Simulation summary

At the DFT-PBE level, SiC [R-3m] (-0.8% uniaxial strain along [11-20]) shows a lowest optical phonon at the zone centre (negative if imaginary) of 198.2 cm⁻¹.
According to DFT-PBE, spinel CdIn2O4 [Fd-3m] has a volume of 14.5 Å³/atom. Experimentally, CdIn2O4 (Fd-3m) has a volume of 13.75 Å³/atom (diffraction).
According to DFT-PBEsol, CaF2-type CoSi2 has a density of states within about 0.2 eV of the Fermi level of 0.337 states/eV per atom, a mean Fermi velocity of 7.627 10⁵ m/s, a shear modulus (Hill average) of 73.33 GPa, a Young's modulus (Hill average) of 195.5 GPa, an elastic constant C11 of 262.7 GPa and an elastic constant C12 of 160.9 GPa. In the lab, it shows a Young's modulus of 160 GPa, a C11 of 225 GPa (single crystal, 298 K, ultrasonic) and a C12 of 138 GPa (single crystal, 298 K, ultrasonic).
According to GW (G₀W₀@PBE), BaCdF4 [R-3m, no. 166] has a calculated smallest direct gap of 7.083 eV.
At the PET-MAD-S 1.6 (machine-learned potential) level, InN5Sc4 [R-3m, no. 166] (-3% biaxial strain in the (0001) plane) shows a volume of 11.0 Å³/atom.
At the DFT-PBEsol level, MoTa2 [P-3m1, no. 164] shows a density of 15.08 g/cm³, a mean distance to the nearest neighbour of 2.753 Å, a lattice constant a of 4.514 Å, a lattice constant c of 2.856 Å and a mean distance from the Mo site to its 8 nearest neighbours of 2.779 Å.
According to DFT-r2SCAN, LiZrTa [P63/mmc] has a volume of 18.1 Å³/atom.
At the MACE-MPA-0 (machine-learned potential) level, GeHfO8Si2 [P1, no. 1] shows a shear modulus (Hill average) of 102.6 GPa, a Young's modulus (Hill average) of 263.7 GPa, a highest zone-centre vibration of the computed cell of 948.3 cm⁻¹, an energy relative to the C222 order of -96.25 meV/atom, a Poisson's ratio (Hill average) of 0.284 and a longitudinal speed of sound in a polycrystal of 7.605 km/s.